PBE+D3(BJ) run on ordered In0.5Al0.5Sb (P3m1), ordering with P3m1 symmetry, 17% of pairs unlike (remark: doubtful: it includes the strain energy of another functional's geometry) finished: E − E(P3m1 order, 33% unlike pairs) = 0.984 meV atom⁻¹
PBE run on Ge2Sb2Te5 (GST225) (Cm), +3% uniaxial deformation along [001], cell otherwise fixed (remark: doubtful: the gap is so narrow that the bands may be crossed or inverted) finished: theoretical band gap = 0.03 eV; vs experiment: unstrained Ge2Sb2Te5 (amorphous): optical gap 0.7 eV (Tauc gap, r = 2, approximate, Tauc plot)
PBE0 run on CaAuAs (P63/mmc) finished: theoretical band gap = 0.49 eV
PBE run on CsAu3O2 (P-3m1), -2.25% biaxial strain in the (10-10) plane, other dimensions held (remark: without LO-TO splitting) finished: highest-frequency Γ mode without LO–TO splitting = 524 cm^-1
non-SCC DFTB (tight binding) run on alpha-cristobalite silicon(IV) oxide, [110], [001] shear strain component = +1.5% finished: lowest zone-centre optic mode frequency (negative when imaginary) = 31.20 cm^-1
rev-vdW-DF2 run on Pd3Au3In2 (R-3m) finished: DOS within ~0.2 eV of EF = 0.371 states/eV per atom
PBE run on ZrSnSe2Te2, sheet, -3% biaxial strain in its plane (remark: doubtful) finished: work function φ = 5.31 eV
PBEsol run on cinnabar CdTe (P3121), on the lattice of HgTe finished: elastic constant C44 = 19.80 GPa, Poisson's ratio (Voigt–Reuss–Hill average) = 0.286, vL (polycrystal) = 2.953 km s⁻¹, transverse elastic wave velocity in the polycrystal = 1.617 km s⁻¹, θD from the mean sound velocity = 172.9 K; vs experiment: unstrained CdTe (F-43m): Poisson's ratio 0.4, Debye temperature 158 K; unstrained CdTe (zincblende, F-43m): longitudinal speed of sound 3.4 km/s (300 K), transverse speed of sound 1.7 km/s (300 K)
PBE run on B3Al3PSb5 (P3m1) (remark: doubtful: it includes the strain energy of another functional's geometry) finished: formation enthalpy = 0.19 eV per atom
PBE run on ScGaO3 (R3c), (0001)-plane biaxial strain: -2% finished: length of lattice vector a = 5.125 angstrom, cell parameter along the c axis = 14.21 angstrom, density = 5.017 g/cm3, mean NN distance = 1.962 angstrom, shortest Sc–neighbor distance in the first coordination shell = 2.055 angstrom, longest Sc–X distance (X = first-shell neighbor) = 2.175 angstrom
LDA run on Hg6S2SeTe3 (Cm), on the lattice of Cd6S2SeTe3 finished: mean NN distance = 2.597 angstrom, mean bond length between the Hg site and its 4 nearest neighbours = 2.664 angstrom
PBE run on Cu2PbO2 (C2/c) finished: conduction-band effective mass = 0.43 mₑ
r²SCAN run on NaMgAs (P4/nmm), -1% [100] uniaxial strain finished: average volume per atom = 22.7 Å³/atom; vs experiment: unstrained NaMgAs (P4/nmm): volume 23.26 Å³/atom (diffraction)
SevenNet-l3i5 (machine-learned potential) run on AgCuCoGe (F-43m), at 10 GPa finished: average volume per atom = 13.1 Å³/atom
PBEsol run on AlWCO (P3m1), lattice parameters set to AlWCN values finished: mean NN distance = 1.924 angstrom, mean bond length between the O site and its 4 nearest neighbours = 1.936 angstrom
r²SCAN run on HfSn2GeO8 (Cmm2) finished: average volume per atom = 11.5 Å³/atom